rhombohedral arsenic, ε$_{biax}$ = -2.4% in the (0001) plane
functional: PET-OMat-S+D3(BJ) (machine-learned potential)
remark: doubtful: it relaxed to a cell whose proportions differ from the given one's by over 8%
volume: 20.6 Å³ per atom
expt.: unstrained As (R-3m): volume = 21.33 Å³/atom (78 K, diffraction)

orthorhombic PdCs$_{2}$O$_{2}$ (Immm, No. 71)
functional: MACE-MPA-0 (machine-learned potential)
volume: 21.9 Å³ per atom

tetragonal PdNi$_{3}$Ba$_{2}$P$_{8}$ (P-4m2, No. 115)
functional: PBEsol
volume: 17.7 Å³ per atom

tetragonal ZnRuSr$_{2}$O$_{6}$ (I4/m, No. 87)
functional: PBEsol
volume: 12.0 Å³ per atom

zinc-blende manganese monotelluride, ε$_{biax}$ = +0.75% in the (111) plane
functional: MACE-MPA-0 (machine-learned potential)
volume: 33.3 Å³ per atom
expt.: unstrained MnTe (P63/mmc): volume = 25.25 Å³/atom (diffraction)

C6H3F5O3Se (P-1), at 0.5 GPa
functional: PBEsol+D3
volume: 10.4 Å³ per atom

tetragonal Ni$_{2}$PdPtMn$_{2}$ (P4/mmm, No. 123), external pressure of 4 GPa
functional: r2SCAN
volume: 13.1 Å³ per atom

Pb3Ge6C (R3m)
functional: PET-OMAD-S (machine-learned potential)
volume: 21.9 Å³ per atom

monoclinic C$_{8}$H$_{8}$Br$_{4}$ (P2$_{1}$/c, No. 14)
functional: rVV10
volume: 13.0 Å³ per atom
expt.: volume = 13.40 Å³/atom (173 K, diffraction)

Ag3Zn6Ga2BO12 (I222), +0.75% biaxial strain in the (010) plane
functional: CHGNet 0.3.0 (machine-learned potential)
volume: 12.4 Å³ per atom

orthorhombic carbon bisulfide (CS$_{2}$) (Cmce, No. 64), external pressure of 0.5 GPa
functional: r²SCAN+D3(BJ)
volume: 24.2 Å³ per atom

α-niobium(IV) oxide, ε$_{biax}$ = +1% in the (001) plane
functional: HSE06
volume: 11.8 Å³ per atom
expt.: unstrained NbO2 (I41/a): volume = 11.72 Å³/atom (diffraction)